DFT results

Compound, Symmetry, Method, Result, measured
ordered Cd0.5Zn0.5Te, "I-42d, no. 122", r2SCAN and r2SCAN+rVV10, refractive index n_⊥ for polarisation normal to c 2.783; n (E ∥ c) 2.761, -
YScSi2O7, "C2, no. 5", DFT-r2SCAN, "n for E ∥ (θ = 13° from z, φ = 180° from x) 1.754; refractive index for light polarized along the b axis 1.803; n for E ∥ (θ = 77° from z, φ = 0° from x) 1.823", -
MgCdGe2As4, I-4, r2SCAN and r2SCAN+rVV10, refractive index n_⊥ for polarisation normal to c 3.386; n (E ∥ c) 3.477, -
Mo2Se3S, P3m1, r2SCAN and r2SCAN+rVV10, refractive index n_⊥ for polarisation normal to c 3.971; n (E ∥ c) 2.561, -
Mg3BiSb, "P3m1, no. 156", DFT-r2SCAN, refractive index n_⊥ for polarisation normal to c 3.495; n (E ∥ c) 3.740, -
Cd2ZnS3, "Imm2, no. 44", DFT-r2SCAN, refractive index n_a (E ∥ a) 2.337; refractive index for light polarized along the b axis 2.352; n (E ∥ c) 2.350, -
Ba3Sr9Al4O16F4, "P422, no. 89", DFT-r2SCAN, refractive index n_⊥ for polarisation normal to c 1.816; n (E ∥ c) 1.797, -
WMo2Se2S4, "P3m1, no. 156", r2SCAN and r2SCAN+rVV10, refractive index n_⊥ for polarisation normal to c 3.782; n (E ∥ c) 2.284, -
lithium calcium germanate (Li2CaGeO4), "I-42m, no. 121", DFT-r2SCAN, refractive index n_⊥ for polarisation normal to c 1.764; n (E ∥ c) 1.775, -
orthorhombic BeSiN2, Pna21, DFT-r2SCAN, refractive index n_a (E ∥ a) 2.059; refractive index for light polarized along the b axis 2.049; n (E ∥ c) 2.092, -
ordered Mg0.2Zn0.8O, "P3m1, no. 156", DFT-r2SCAN, refractive index n_⊥ for polarisation normal to c 1.992; n (E ∥ c) 1.980, -
BaCaCdSb2, Cmc21, r2SCAN and r2SCAN+rVV10, refractive index n_a (E ∥ a) 3.285; refractive index for light polarized along the b axis 3.268; n (E ∥ c) 3.195, -
Ag4CdSi2S7, "Cc, no. 9", DFT-r2SCAN, "refractive index for light polarized along the b axis 2.405; n for E ∥ (θ = 58° from z, φ = 180° from x) 2.424; n for E ∥ (θ = 32° from z, φ = 0° from x) 2.491", -
Te2SO7, "Pmn2_1, no. 31", DFT-r2SCAN, refractive index n_a (E ∥ a) 1.970; refractive index for light polarized along the b axis 1.943; n (E ∥ c) 1.966, -
LiC5H3O4N2·H2O, "P1, no. 1", DFT-r2SCAN, "n for E ∥ (θ = 69° from z, φ = −50° from x) 1.423; n for E ∥ (θ = 52° from z, φ = −158° from x) 1.718; n for E ∥ (θ = 45° from z, φ = 61° from x) 1.762", -
HgGeSe, "Pmn2_1, no. 31", r2SCAN and r2SCAN+rVV10, refractive index n_a (E ∥ a) 3.485; refractive index for light polarized along the b axis 3.776; n (E ∥ c) 3.805, -
CaAg2SiSe4, I222, r2SCAN and r2SCAN+rVV10, refractive index n_a (E ∥ a) 2.790; refractive index for light polarized along the b axis 2.470; n (E ∥ c) 2.715, -
Ca4ZnO5, "I4, no. 79", DFT-r2SCAN, refractive index n_⊥ for polarisation normal to c 1.946; n (E ∥ c) 1.935, -
Na5Ho4Si4O16F, "I-4, no. 82", DFT-r2SCAN, refractive index n_⊥ for polarisation normal to c 1.716; n (E ∥ c) 1.730, -
zinc orthosilicate phase II, -, DFT-r2SCAN, refractive index n_⊥ for polarisation normal to c 1.801; n (E ∥ c) 1.780, "Zn2SiO4 (willemite, R-3): refractive index = 1.691 (single crystal, at 589 nm, in the basal plane, approximate), refractive index = 1.719 (single crystal, at 589 nm, along c, approximate)"
α-LiAlSiO4, "R3, no. 146", DFT-r2SCAN, refractive index n_⊥ for polarisation normal to c 1.572; n (E ∥ c) 1.584, "refractive index = 1.572 (for visible light polarised in the basal plane), refractive index = 1.586 (for visible light polarised along c)"
strontium dithionate (SrS2O6), "R3, no. 146", DFT-r2SCAN, refractive index n_⊥ for polarisation normal to c 1.479; n (E ∥ c) 1.464, -
benitoite-type BaTiGe3O9, -, DFT-r2SCAN, refractive index n_⊥ for polarisation normal to c 1.825; n (E ∥ c) 1.897, "BaTiGe3O9 (hexagonal, benitoite-like superstructure): refractive index = 1.838 (single crystal, at 589 nm, in the basal plane, 298 K, quenched), refractive index = 1.886 (single crystal, at 589 nm, along c, 298 K, quenched)"
ordered Sc0.25Al0.75N, "Cm, no. 8", DFT-r2SCAN, "n for E ∥ (θ = 48° from z, φ = 180° from x) 2.170; refractive index for light polarized along the b axis 2.186; n for E ∥ (θ = 42° from z, φ = 0° from x) 2.222", -
LiVO2(TeO3), P212121, DFT-r2SCAN, refractive index n_a (E ∥ a) 2.109; refractive index for light polarized along the b axis 2.017; n (E ∥ c) 2.158, -
Al5Sb3Te3, "Pmm2, no. 25", DFT-r2SCAN, refractive index n_a (E ∥ a) 2.914; refractive index for light polarized along the b axis 2.919; n (E ∥ c) 2.908, -
CaLaAsTe, "R3m, no. 160", r2SCAN and r2SCAN+rVV10, refractive index n_⊥ for polarisation normal to c 2.974; n (E ∥ c) 2.850, -
Ba4B11O20F, "Cmc2_1, no. 36", DFT-r2SCAN, refractive index n_a (E ∥ a) 1.634; refractive index for light polarized along the b axis 1.645; n (E ∥ c) 1.631, -
Ca2ScGaS5, "Cmc2_1, no. 36", DFT-r2SCAN, refractive index n_a (E ∥ a) 2.451; refractive index for light polarized along the b axis 2.368; n (E ∥ c) 2.379, -
Sc2Zr5O13, R3, DFT-r2SCAN, refractive index n_⊥ for polarisation normal to c 2.211; n (E ∥ c) 2.202, -
ErAgTe2, "P-42_1m, no. 113", r2SCAN and r2SCAN+rVV10, refractive index n_⊥ for polarisation normal to c 3.189; n (E ∥ c) 3.055, -
BeCdGe2P4, "I-4, no. 82", DFT-r2SCAN, refractive index n_⊥ for polarisation normal to c 3.203; n (E ∥ c) 3.263, -